Simulation summary

We ran PBE on orthorhombic sodium lanthanum zirconium oxide (NaLaZr2O6) (No. 51) (ordering with Pmma symmetry, 33% of pairs unlike) and found that its mean atomic volume is 14 Å^3/atom.
We ran PBEsol on B2 OsTi (No. 221) and found that its mean atomic volume is 14 Å^3/atom. When it is measured, the volume is 14.47 Å³/atom (diffraction).
We ran revPBE on alpha-CsCl (No. 221) (+1% equibiaxial strain in (001)) and found that its mean atomic volume is 38 Å^3/atom. As measured, unstrained CsCl (Pm-3m) has a volume of 34.84 Å³/atom (diffraction).
When gallium antimonide (GaSb) (+3% uniaxial strain parallel to [111]) is calculated with LDA, the mean atomic volume is 28 Å^3/atom.
When ScSn2BiO6 (Imm2) is calculated with PBE, the mean atomic volume is 15 Å^3/atom.
When GaBN2 (P-4m2) is calculated with r2SCAN, the mean atomic volume is 8 Å^3/atom.
We ran r2SCAN+D3(BJ)-ATM on trigonal tin zirconium niobium sulfide (SnZrNb2S8) (No. 156) and found that its mean atomic volume is 21 Å^3/atom.
We ran PET-MAD-S 1.6 (machine-learned potential) on Mg2CdZnO4 (P3m1) (at 6 GPa) and found that its mean atomic volume is 12 Å^3/atom.
We ran GFN1-xTB (tight binding) on monoclinic GeSi7C8 (No. 6) and found that its mean atomic volume is 11 Å^3/atom.
When rocksalt SnSe (-0.8% equibiaxial strain in (001)) is calculated with PBE, the mean atomic volume is 28 Å^3/atom. Experiment gives unstrained SnSe (Fm-3m) a volume of 27.27 Å³/atom (diffraction).
We ran PBEsol on Cu2Cl3 (R-3c) and found that its mean atomic volume is 18 Å^3/atom.
We ran MACE-MPA-0 (machine-learned potential) on tetragonal zinc copper phosphide (ZnCu2P2) (No. 139) and found that its mean atomic volume is 15 Å^3/atom.
When rhombohedral hafnium tantalum niobium germanide (HfTa2Nb2Ge5) (No. 160) is calculated with PBE, the mean atomic volume is 19 Å^3/atom.
We ran PBE on defect chalcopyrite In2ZnTe4 (+1.6% equibiaxial strain in (001)) and found that its mean atomic volume is 36 Å^3/atom.
When orthorhombic TaOS (No. 65) is calculated with vdW-DF-C09, the mean atomic volume is 15 Å^3/atom.
When Fe2Co2PdPtMnNi (R3m) is calculated with MACE-MPA-0 (machine-learned potential), the mean atomic volume is 13 Å^3/atom.
When trigonal MoNbS3Se (No. 156) (at a pressure of 1.5 GPa) is calculated with PBE+D3(BJ), the mean atomic volume is 18 Å^3/atom.
We ran LDA on orthorhombic Ag5PdSn2 intermetallic (No. 25) and found that its mean atomic volume is 17 Å^3/atom.
We ran MACE-MPA-0 (machine-learned potential) on orthorhombic cobalt tin silicide (Co2SnSi) (No. 44) (-2% equibiaxial strain in (100)) and found that its mean atomic volume is 14 Å^3/atom.
When orthorhombic Ga2InSc2Y2N7 (No. 44) (+1% equibiaxial strain in (010)) is calculated with r2SCAN, the mean atomic volume is 12 Å^3/atom.
When monoclinic indium gallium phosphide (InGaP2) (No. 8) is calculated with PBEsol, the mean atomic volume is 23 Å^3/atom.
We ran MACE-MPA-0 (machine-learned potential) on CdZn4Se5 (I-4m2) and found that its mean atomic volume is 25 Å^3/atom.
When orthorhombic tungsten molybdenum nitride (WMoN2) (No. 44) (+0.5% uniaxial strain parallel to [100]) is calculated with r2SCAN, the mean atomic volume is 10 Å^3/atom.
We ran PBEsol+D3(BJ) on tetragonal SrSnO3 (I4/mcm) and found that its mean atomic volume is 13 Å^3/atom. Measurements on SrSnO3 (Pnma) find a volume of 13.07 Å³/atom (diffraction).